DFT results

DFT-HSE06 run on La8Se11S (space group Pm) finished: theoretical density = 5.997 g/cm^3, mean nearest-neighbour distance = 2.997 angstrom, cell length a = 7.903 angstrom, lattice constant b = 4.277 angstrom, c lattice constant = 16.48 angstrom, angle β between the conventional lattice vectors a and c = 90.00 deg
PET-OMAD-S+D3(BJ) (machine-learned potential) run on Cl₃F (space group Cmc2₁) finished: volume = 22.6 A^3/atom
DFT-HSE06 run on BaZrP₂O₈ (space group P3̄m1) finished: volume = 15.3 A^3/atom
rMS-RPBEl run on A15 Ta₃Au finished: DOS near EF (about ±0.2 eV) = 1.454 states/eV per atom
MACE-MPA-0 (machine-learned potential) run on In₂AlGaS₄ (space group C2) finished: formation energy = -0.67 eV/atom
MVS run on ZrTiCo₂Cu₂In₂ (space group P4̄m2) finished: DOS near EF (about ±0.2 eV) = 0.892 states/eV per atom
r2SCAN+D3(BJ)+SOC run on Hf₂SnS₆ (space group P3̄m1), under an applied pressure of 0.5 GPa finished: volume = 22.2 A^3/atom
GFN1-xTB (tight binding) run on InGaAsP (space group P-4m2), -1.5% uniaxial strain along [001] finished: minimum optical phonon frequency ω_min at the Γ point (imaginary modes negative) = 30.39 1/cm
DFT-HSE06 run on LiCdN (space group R3m) finished: calculated band gap Eg = 0.00 eV
DFT-HSE06 run on NbAgCu₄ (space group F4̄3m) finished: DOS near EF (about ±0.2 eV) = 0.338 states/eV per atom
DFT-PBEsol run on CuYSn (space group P63mc) finished: volume = 20.8 A^3/atom
DFT-PBEsol run on ordered AgGe₀.₅Sn₀.₅ (space group P4/mmm) finished: formation energy = 0.10 eV/atom
SevenNet-l3i5 (machine-learned potential) run on Gd₂La₂ON₃ (space group Pm) finished: volume = 16.7 A^3/atom
PET-MAD-S 1.6 (machine-learned potential) run on Ga₂Te₅ (space group I4/m), (001) biaxial strain, ε = -1.2% finished: E_strain = 1.079 meV/atom, ⟨σ∥⟩ (tension positive) = -0.465 GPa
HISS run on NbAs (space group P4/nmm) finished: calculated band gap Eg = 0.00 eV [measured: NbAs (I41md): band gap = 0 eV (a metal, no gap)]
DFT-r2SCAN run on ZrRhPt (space group P6₃/mmc), cell parameters taken from TiRhPt finished: mean nearest-neighbour distance = 2.574 angstrom, mean Zr-site bond distance (CN = 11) = 2.730 angstrom